Simulation summary

| formula | space group | case | expt. | functional | remark | volume [Å^3/atom] |
|---|---|---|---|---|---|---|
| Ir3Ge7-type molybdenum antimonide | - | - | - | GGA-PBEsol | - | 22 |
| cotunnite-type calcium hydride | Pnma, orthorhombic | - | volume = 12.25 Å³/atom (150 K, diffraction) | SevenNet-0 (machine-learned potential) | - | 12 |
| BaPbOS | R3m, rhombohedral | -1% uniaxial strain along [0001] | - | GGA-PBE | - | 25 |
| CdMnSeTe | R3m, rhombohedral | spins ferromagnetic | - | r²SCAN | - | 30 |
| SnGe4S2Se3 | R3m | -1% biaxial strain in the (10-10) plane | - | LDA | - | 21 |
| Ag3CuNi2Sn2 | P-4m2, tetragonal | - | - | GGA-PBE | - | 16 |
| Nb4AlC3 | P63/mmc, hexagonal | - | - | GGA-PBEsol | - | 13 |
| Ga3Li | Pm-3m | -2.4% biaxial strain in the (111) plane | - | GGA-PBE | - | 17 |
| γ-tungsten trioxide | - | +1.6% uniaxial strain along [001] | unstrained WO3 (P21/c): volume = 13.22 Å³/atom (diffraction) | SevenNet-0 (machine-learned potential) | doubtful | 14 |
| ordered Ta0.5Nb0.5 | P21/m, monoclinic | - | - | PET-OMat-S (machine-learned potential) | - | 18 |
| Sr2HgB2O6 | R-3m, rhombohedral | - | - | GGA-PBE | - | 14 |
| ordered Zr0.75Ti0.25Se2 | Pmm2, orthorhombic | - | - | PBE+D3(BJ) | - | 25 |
| Al4TeSeS2 | P3m1 | at 3 GPa | - | r2SCAN+D3(BJ) | - | 23 |
| TaNb4CN4 | Amm2, orthorhombic | at 8 GPa | - | PET-OMat-S (machine-learned potential) | - | 11 |
| HfVN2 | Pmmm, orthorhombic | -1.5% biaxial strain in the (001) plane | - | GGA-PBE | - | 10 |
| PbSi7C8 | P3m1, trigonal | at 4 GPa | - | GFN1-xTB (tight binding) | - | 12 |